Benchmark for HgTe2O2F10 (C2/c)

Volume
- calculated, r2SCAN+rVV10: 14.82 Å³/atom
- experiment: 15.53 Å³/atom (100 K, diffraction)